Calculated properties

With SCAN+rVV10, we obtain for monoclinic ordered Hf0.5Ti0.5S0.5SeTe0.5 (Pm) (remark: doubtful: it includes the strain energy of another functional's geometry) a formation energy of -1.30 eV per atom. Calculations on rhombohedral La2PbI2 (R-3m) (biaxially strained by -0.5% in the (001) plane) with HSE06+D3 yield a lattice constant a of 4.630 Å, a lattice constant c of 32.87 Å, a density of 6.031 g/cm³, a mean distance to the nearest neighbour of 3.257 Å, a shortest distance from La to its first shell of neighbours of 3.223 Å and a longest distance from La to its first shell of neighbours of 3.311 Å. Calculations on monoclinic LaY5As6 (C2/m) (biaxially strained by +1% in the (010) plane) with r2SCAN yield a volume of 25.9 Å³ per atom. With PBEsol, we obtain for monoclinic vanadyl phosphate (VPO5) (C2/c) a theoretical band gap of 1.28 eV. With rVV10, we obtain for trigonal ordered ReSnS3.5Se0.5 (P3m1) a theoretical band gap of 0.00 eV. Calculations on Fe4CoGa2 (R-3m) with PBEsol yield a formation energy of -0.16 eV per atom. Calculations on tetragonal CsTlLi2Br4 (I-42m) with SOGGA yield a bulk modulus of 15 GPa. Calculations on triclinic C22H12S4 (P-1) (at 2 GPa) with HSE06+D3 yield a volume of 10.0 Å³ per atom. Experiment gives C22H12S4 (P-1) at ambient pressure a volume of 10.92 Å³/atom (93 K, diffraction).